First-principles data

Compound & Symmetry & Case & Method & Remark & Result & measured \\
\hline
NaCl-type barium sulfide & - & +0.75% (111) biaxial strain & GGA-PBE & - & effective mass of electrons 0.43 mₑ & - \\
zinc germanium nitride (ZnGeN$_{2}$) & R-3m & -2.4% (0001) biaxial strain & GGA-PBE & - & effective mass of electrons 0.35 mₑ & - \\
PdCd & P4/mmm & - & GGA-PBEsol & - & bulk modulus 138 GPa & - \\
CaPb$_{3}$ & Pm-3m & - & GGA-PBEsol & - & formation energy from the elements -0.36 eV atom⁻¹ & - \\
VWN$_{2}$ & Imm2 & - & GGA-PBEsol & - & volume 9.2 Å3/atom & - \\
NbTa$_{2}$ & P-3m1 & same cell size and shape as NbMo$_{2}$ & PET-OMAD-S (machine-learned potential) & without LO-TO splitting & maximum zone-center phonon frequency (no LO-TO splitting) 197 cm-1 & - \\
Nb$_{3}$V & Fm-3m & - & PET-OMAD-S (machine-learned potential) & - & volume 16.4 Å3/atom & - \\
ordered Sc$_{0.5}$Al$_{0.5}$N & P-4m2 & - & GGA-PBE & - & effective mass of electrons 0.64 mₑ & - \\
tetragonal titanium hydride & - & - & GGA-PBEsol & - & density of states N(E) averaged over approximately E$_{F}$ ± 0.2 eV 0.382 states/eV per atom; mean Fermi velocity ⟨v$_{F}$⟩ 2.406 10⁵ m/s; shear modulus (VRH average) 25.84 GPa; Hill Young's modulus E$_{H}$ 73.33 GPa; ΔE vs. fluorite phase -2.70 meV/atom; isotropic Poisson ratio (VRH) 0.419 & - \\
cadmium chloride (CdCl$_{2}$) & R-3m & -1.2% (0001) biaxial strain & PBE+D3(BJ) & - & lowest Γ-point phonon frequency excluding acoustic modes (imaginary reported as negative) 125.7 cm-1; mean κ$_{lat}$ (T = 300 K) 2.598 W m⁻¹ K⁻¹; lattice thermal conductivity perpendicular to the c axis at 300 K 3.463 W m⁻¹ K⁻¹; orientation-averaged phonon thermal conductivity at 300 K for isotopically pure material 2.617 W m⁻¹ K⁻¹ & - \\
NaCl-type tin antimonide & - & - & GGA-PBE & - & volume 29.5 Å3/atom & volume 28.79 Å³/atom (diffraction) \\
O3-NaScO2 & R-3m & +2% biaxial strain in the (0001) plane & r²SCAN & - & volume 12.0 Å3/atom & unstrained NaScO2 (R-3m): volume 11.77 Å³/atom (diffraction) \\
2H-aluminum nitride & - & uniaxial strain ∥ [11-20]: +3% & GGA-PBEsol & - & calculated min. direct gap 3.859 eV & unstrained AlN (2H, P63mc): band gap 6.2 eV (direct) \\
TaVN$_{2}$ & P-6m2 & - & GGA-PBEsol & - & theoretical density 11.27 g/cm3; ⟨d$_{NN}$⟩ 2.113 Å; lattice parameter a 2.838 Å; lattice constant c 5.490 Å; average nearest-neighbor distance at the 6-coordinate V site 2.087 Å & - \\
HfNiSi & F-43m & - & PBEsol+SOC & - & effective mass of electrons 0.62 mₑ & - \\
CsRb$_{2}$I$_{3}$ & P-3m1 & - & GGA-PBEsol & - & polycrystalline longitudinal sound velocity 2.306 km/s; polycrystalline transverse sound velocity 1.310 km/s; Debye temperature from elastic constants 123.8 K & - \\